Formula; Symmetry; Case; Theory; Result; experiment
V₂AlO₄; I4₁/amd, #141; -; GGA-PBE; "a-axis lattice constant 5.847 Å; c-axis length 8.321 Å; calculated density 4.503 g/cm3; average distance from each atom to its closest neighbor 1.868 Å; shortest O–neighbor distance in the first coordination shell 1.788 Å; distance from oxygen to the furthest atom in its first coordination sphere 1.788 Å"; -
Cd₂InSbO₂; I4/mmm, #139; at 7.5 GPa; GGA-PBEsol; "a-axis lattice constant 4.276 Å; c-axis length 11.24 Å; calculated density 7.976 g/cm3; average distance from each atom to its closest neighbor 2.321 Å; shortest Cd–neighbor distance in the first coordination shell 2.240 Å; distance from cadmium to the furthest atom in its first coordination sphere 2.240 Å"; -
Na₂CdSnSe₄; C2/m, #12; -2.25% biaxial strain in the (010) plane; GGA-PBEsol; "a-axis lattice constant 13.73 Å; unit-cell edge length b 4.028 Å; c-axis length 6.756 Å; calculated density 5.350 g/cm3; average distance from each atom to its closest neighbor 2.747 Å; shortest Se–neighbor distance in the first coordination shell 2.640 Å"; -
Ba2TiRuO6; P4/mmm; -; GGA-PBEsol; "a-axis lattice constant 3.963 Å; c-axis length 7.989 Å; calculated density 6.877 g/cm3; average distance from each atom to its closest neighbor 2.142 Å; shortest Ti–neighbor distance in the first coordination shell 1.970 Å; distance from titanium to the furthest atom in its first coordination sphere 1.981 Å"; -
hcp La; P6₃/mmc, #194; -2.4% uniaxial strain along [11-20]; GGA-PBEsol; "a-axis lattice constant 3.636 Å; c-axis length 6.020 Å; calculated density 6.775 g/cm3; mean transverse strain ε_trans 0.594 %"; unstrained La (hexagonal close-packed, P63/mmc): density 6.17 g/cm³ (293 K)
KInClBr; P4mm, #99; -; GGA-PBEsol; "a-axis lattice constant 3.817 Å; c-axis length 7.710 Å; calculated density 3.979 g/cm3; average distance from each atom to its closest neighbor 3.254 Å"; -
TaNb₃O₈; Pmmm, #47; -; r²SCAN; "a-axis lattice constant 2.898 Å; unit-cell edge length b 6.981 Å; c-axis length 6.992 Å; calculated density 6.899 g/cm3; average distance from each atom to its closest neighbor 2.008 Å; shortest Ta–neighbor distance in the first coordination shell 1.988 Å"; -
In3GaSe3S; P3m1; -1.5% biaxial strain in the (0001) plane; PBE+D3(BJ); "a-axis lattice constant 3.867 Å; c-axis length 16.60 Å; calculated density 5.279 g/cm3; average distance from each atom to its closest neighbor 2.572 Å; shortest S–neighbor distance in the first coordination shell 2.531 Å; distance from sulfur to the furthest atom in its first coordination sphere 2.531 Å"; -
β-SiBr₄; -; +0.75% uniaxial strain along [001]; r2SCAN+D3(BJ); "a-axis lattice constant 10.06 Å; unit-cell edge length b 6.662 Å; c-axis length 10.24 Å; calculated density 3.444 g/cm3; average distance from each atom to its closest neighbor 2.194 Å; shortest Si–neighbor distance in the first coordination shell 2.193 Å"; "SiBr4 (P21/c): a = 10.285, b = 6.763, c = 10.377 Å (single crystal, 271 K, single-crystal X-ray diffraction, on the paper's own axes); unstrained SiBr4 (phase not stated): density 3.292 g/cm³ (202 K)"
Hf₂Ti₃N₅; R3̄m, #166; +2% biaxial strain in the (0001) plane; GGA-PBE; "a-axis lattice constant 3.171 Å; c-axis length 37.03 Å; calculated density 8.813 g/cm3; average distance from each atom to its closest neighbor 2.197 Å; shortest N–neighbor distance in the first coordination shell 2.149 Å; distance from nitrogen to the furthest atom in its first coordination sphere 2.234 Å"; -
BaSrZr₂O₆; P4/mmm, #123; +0.8% uniaxial strain along [001]; r²SCAN; "a-axis lattice constant 5.901 Å; c-axis length 4.210 Å; calculated density 5.701 g/cm3; average distance from each atom to its closest neighbor 2.263 Å; shortest Zr–neighbor distance in the first coordination shell 2.086 Å; distance from zirconium to the furthest atom in its first coordination sphere 2.105 Å"; -
Ba₂PrCu₃O₇; Pmmm, #47; -; GGA-PBEsol; "a-axis lattice constant 3.829 Å; unit-cell edge length b 3.915 Å; c-axis length 11.49 Å; calculated density 6.923 g/cm3; average distance from each atom to its closest neighbor 2.090 Å"; a = 3.861, b = 3.924, c = 11.699 Å (diffraction, on the paper's own axes), density 6.71 g/cm³